Simulation summary

BiOS (Cmce) by optB86b-vdW → magnetization M 0.00 μ_B/atom
Ca3FeScSi3O12 (Ia-3) by r2SCAN+U → atomic volume 11.2 Å³ per atom
(21̄1̄2) NiBaTeO₆ surface (P312), no spin by r2SCAN+U (remark: may be polar) → specific surface energy 0.89 J/m^2
GdCaO₂ (R3̄m), interstitial Cl (Clᵢ) by r²SCAN (remark: with one O atom pushed out of its site) → change in cell volume induced by one extra chlorine atom 30.1 Å3
Ti₄CO (Imma) by r²SCAN → atomic volume 12.6 Å³ per atom
Hg3InI4 (Cmcm) by r2SCAN+rVV10 → magnetization M 0.00 μ_B/atom
GaCa₂SbO₆ (P2₁/c) by HSE → theoretical Eg (direct) 4.40 eV, theoretical band gap in the presence of spin-orbit coupling 4.28 eV
scheelite-type LaAsO₄ by r2SCAN+rVV10 → elastic shear modulus 54 GPa, Young's modulus 143 GPa
CuCaO₂ (P4/mmm) by r²SCAN → elongation of the equilibrium morphology 1, Wulff shape flatness 1.39, Wulff area fraction of the main facet family 38 %, weighted surface energy of the Wulff shape 1.24 J/m^2, E_form (5 nm NP) -1.889 eV/atom, sphericity of the equilibrium crystal shape 0.94
InS (Pnnm), Pd at the In position (Pd_In) by r2SCAN, against HSE06's band edges → donor ionization energy ΔED from the conduction band edge 1.87 eV, energy of the defect's acceptor level (E_VBM = 0) 1.04 eV, distance of the deepest charge transition level from the closer band edge 1.04 eV
(001) PtScLa surface (P4/nmm) by r2SCAN+rVV10 → electron work function 2.63 eV
GaSc₃O₆ (R3̄) by r²SCAN → compression modulus 190 GPa
(011̄1) WSc₂Ba₃O₉ surface (P3̄m1) by r²SCAN (remark: from the mean of two faces 2.1 eV apart; about 1.2 eV more on a face of like energy) → semilocal EA 1.99 eV, ionization potential (semilocal DFT) 4.90 eV
HfAl₂O₅ (Cmcm) by a fit to the RPA's screening (on r2SCAN's bands) → inverse screening length μ 1.42 Å⁻¹
(101̄0) IrSc₆Sb₂ surface (P6̄2m) by r2SCAN+rVV10 → electron work function 3.36 eV
(110) NiSc₂Si surface (Fm3̄m), no spin by r2SCAN+rVV10 → electron work function 3.46 eV
MoHf₃C₄ (R3̄m), interstitial S (Sᵢ) by r²SCAN (remark: with one C atom pushed out of its site, with the framework broken) → binding energy of a single interstitial S atom -1.75 eV
Mo₅C₂ (C2/c) by r²SCAN → E_form -0.06 eV/atom
AlScO₃ perovskite by fully quasi-harmonic phonons in HSE06 (with r2SCAN's k-mesh correction) → HSE06 fully quasi-harmonic mean linear CTE at 300 K 7.5 10⁻⁶/K [lab value: linear thermal expansion coefficient 9 10⁻⁶/K (283 to 1373 K, high-temperature X-ray powder diffraction)]
Re3Ni (P63/mmc) by r2SCAN+rVV10 → ρ 19.03 g cm⁻³, energy relative to competing phases -101 meV per atom, cohesive energy per atom 7.35 eV/atom, DOS at EF 0.34 per eV per atom
SnHgAg₂Te₃S (P1) by r2SCAN+rVV10 → E_form -0.17 eV/atom
Ni₅Lu (P6/mmm) by r²SCAN (remark: another defect is cheaper) → E_form of the lowest-energy stoichiometric antisite pair 4.14 eV
Ga₂Ag₂Te₃Se (C2), neutral missing Ag atom (V_Ag), Ag-rich by r2SCAN+rVV10 → energy of formation 0.38 eV
Ga₂MgS₄ (Imma) by r²SCAN → r2SCAN high-frequency relative permittivity 6.79
(001) Mn₇GeN₂ surface (P4/mmm) by r²SCAN (remark: on the Mn2N side of (001), next to Mn) → r2SCAN activation energy for H₂ dissociation from the gas phase 0.672 eV, r2SCAN dissociative adsorption energy of H₂ (adjacent fragments) 0.14 eV, transition-state (TS) energy for H₂ splitting at the r2SCAN level 0.67 eV
(111) MnCa₁₆Si₇O₃₂ surface (P1) by r²SCAN → specific surface energy 0.94 J/m^2
(221) ReW₃ surface (Pm3̄n) by r²SCAN → electron work function 4.50 eV
C₂O₂N₂Br₂ (P2₁2₁2₁) by r2SCAN+rVV10 → ρ 2.82 g cm⁻³, energy relative to competing phases 750 meV per atom, cohesive energy per atom 3.99 eV/atom
SnHf₂ (Pnma) by r²SCAN → elastic shear modulus 57 GPa, Young's modulus 148 GPa
BeCdO₂ (I4̄2d) by r2SCAN+rVV10 → conduction-band density of states effective mass 0.34 m0, density of states effective mass of holes mdh 8.09 m0, smallest splitting between the lowest and next conduction bands near the conduction band minimum 4.16 eV, electron effective mass in the lightest direction 0.34 m0, heaviest principal electron mass 0.35 m0, energy separation between the CBM and the opposite-spin conduction band edge 0.00 eV
CrB-type NiPr by r²SCAN → atomic volume 22.3 Å³ per atom [lab value: volume 22.06 Å³/atom (diffraction)]
(100) Bi₆In₂Ba₅ surface (Pbam) by r2SCAN+rVV10 → electron work function 3.49 eV